Computed values

Rb$_{4}$TiVF$_{10}$ in C2/m | PBEsol | net spin moment: 0.19 μ_B/atom
CsTiI$_{3}$ in P6$_{3}$/mmc, under biaxial strain of +1% in the (10$\bar{1}$0) plane | PBEsol | c: 6.353 Å | ρ: 5.036 g cm⁻³ | mean nearest-neighbour distance: 3.060 Å | minimum first-shell coordination distance d$_{min}$ of Cs: 3.956 Å | maximum first-shell bond length around cesium: 4.139 Å | strain along the (10$\bar{1}$0) plane normal: -0.799 %
ScSe$_{4}$ in P4/mcc | OFR2 | near-Fermi-level density of states (DOS, window half-width ≈ 0.2 eV): 0.313 states/eV per atom
MoRu5 in Cmmm, +2% biaxial strain in the (001) plane | r²SCAN | theoretical bandgap: 0.00 eV
NiPtAl$_{2}$ in P4/mmm, +4.5% shear deformation between [100] and [001] | PET-OMat-S (machine-learned potential) | E(ε) − E(0): 7.964 meV/atom | shear stress σ$_{s}$: 4.196 GPa
NbTa5Mo6 in Immm, on the lattice of NbW5Mo6 | HSE06 | theoretical bandgap: 0.00 eV
VNb in Pmm2 | PET-OMat-S (machine-learned potential) | lowest zone-center optical phonon frequency (negative if imaginary): 99.75 1/cm
KHSe in Cc | PBEsol | ρ: 1.934 g cm⁻³ | mean nearest-neighbour distance: 2.082 Å | unit-cell parameter a: 6.904 Å | unit-cell parameter b: 6.800 Å | c: 8.759 Å | lattice parameter β (conventional cell): 95.89 °
body-centered cubic silver | SCAN | near-Fermi-level density of states (DOS, window half-width ≈ 0.2 eV): 0.273 states/eV per atom | mean magnitude of the group velocity on the Fermi surface: 14.27 10⁵ m/s
ScInTe3 in Cmc21 | r2SCAN+rVV10 (remark: doubtful: it includes the strain energy of another functional's geometry) | formation enthalpy: -0.92 eV atom⁻¹
TiNbSi$_{2}$As$_{2}$ in P4mm | HSE06 | volume per atom: 15.7 A^3/atom
LaCoSb in I4$_{1}$md | HSE06 (remark: doubtful: it relaxed to a cell whose proportions differ from the given one's by over 8%) | near-Fermi-level density of states (DOS, window half-width ≈ 0.2 eV): 0.420 states/eV per atom | G$_{VRH}$: 37.07 GPa | VRH Young's modulus: 97.80 GPa | c$_{11}$: 132.5 GPa | c$_{12}$: 58.08 GPa | c$_{13}$: 68.14 GPa
Cs2UO2Cl4 in C2/m | DD-RSH-CAM | theoretical bandgap: 7.07 eV
LaAuO$_{3}$ in Ama2 | TM | theoretical bandgap: 1.98 eV
TiW$_{2}$CrN$_{4}$ in P3m1, ordering with P3m1 symmetry, 4% of pairs unlike | r²SCAN | near-Fermi-level density of states (DOS, window half-width ≈ 0.4 eV): 0.421 states/eV per atom | spin polarization ratio near the Fermi energy: -4.32 % | largest on-site spin moment: 2.602 μ_B | relative energy taking the P3m1 atomic ordering with 9% unlike-species pairs as zero: -8.780 meV/atom
beta-bismuth oxide, under biaxial strain of -1% in the (001) plane | r²SCAN | volume per atom: 17.1 A^3/atom; vs measured: unstrained Bi2O3 (P-421c): volume = 16.88 Å³/atom (diffraction)
GaSnBi in I4mm, under biaxial strain of -1% in the (100) plane | rev-vdW-DF2 | theoretical bandgap: 0.00 eV
Ag$_{3}$BiO$_{6}$ in Cmmm | BEEF-vdW | volume per atom: 14.3 A^3/atom
Sn$_{3}$SeTe$_{2}$ in I4/mmm, at the lattice parameters of Pb$_{3}$SeTe$_{2}$ | WC | lowest zone-center optical phonon frequency (negative if imaginary): -67.16 1/cm
TaRu$_{4}$ in I4/m | PBEsol+DMFT | maximum PM-phase persistent d-shell moment: 0.112 μ_B | largest instantaneous d-shell magnetic moment: 1.563 μ_B | quasiparticle mass renormalisation: 1.181
Cr$_{3}$Au$_{5}$ in Cmmm, at a pressure of 2 GPa | HISS (remark: not the ground state) | near-Fermi-level density of states (DOS, window half-width ≈ 0.2 eV): 0.245 states/eV per atom | spin polarization ratio near the Fermi energy: -3.90 % | largest on-site spin moment: 4.180 μ_B
CoNi2Ga in P4/mmm | LDA | MAE per unit volume (positive for easy-axis anisotropy): 0.900 MJ/m³ | orbital magnetic moment μ$_{L}$ of the most magnetic species: 0.072 μ_B | Poisson's ratio (Voigt–Reuss–Hill average): 0.338
CoPtCu$_{6}$ in P$\bar{6}$m2 | HISS | net spin moment: 0.24 μ_B/atom
Au$_{3}$Cu$_{2}$ in P$\bar{3}$m1, +2.4% strain applied along the [11$\bar{2}$0] axis | HSE06 | near-Fermi-level density of states (DOS, window half-width ≈ 0.2 eV): 0.235 states/eV per atom
W$_{2}$NiPt in P4/mmm | MACE-MPA-0 (machine-learned potential) | ΔE vs. Pmmm order: -1.939 meV/atom
Fe4Ir2GaSi in P-4m2 | PBEsol | near-Fermi-level density of states (DOS, window half-width ≈ 0.2 eV): 0.472 states/eV per atom | spin polarization ratio near the Fermi energy: -20.32 % | G$_{VRH}$: 83.29 GPa | VRH Young's modulus: 224.0 GPa | c$_{11}$: 381.4 GPa | c$_{12}$: 135.0 GPa
IrCo$_{2}$AgAl$_{4}$ in R$\bar{3}$m | HISS (remark: doubtful: the cells may be in different spin or electronic states, so their differences needn't come from the stated change) | volume per atom: 12.8 A^3/atom
LuWF$_{6}$ in Fm$\bar{3}$m | PET-MAD-S 1.6 (machine-learned potential) | lowest zone-center optical phonon frequency (negative if imaginary): 79.62 1/cm
ordered Hf$_{3}$Zr$_{0.5}$Ti$_{0.5}$N in P4/mmm, ordering with P4/mmm symmetry, 33% of pairs unlike | HSE06 | theoretical bandgap: 0.00 eV
Hf$_{2}$NbS$_{5}$Te in Cm, -1.5% strain applied along the [100] axis | r2SCAN+D3(BJ) | maximum first-shell bond length around sulfur: 2.543 Å | average transverse strain: 0.258 %
Hf$_{2}$CN$_{4}$ in P$\bar{3}$m1, under biaxial strain of +3% in the (0001) plane | PET-OMat-S+D3(BJ) (machine-learned potential) | volume per atom: 12.7 A^3/atom
Pb$_{2}$Hg$_{3}$SeTe$_{4}$ in I4mm | HSE06 | near-Fermi-level density of states (DOS, window half-width ≈ 0.2 eV): 0.272 states/eV per atom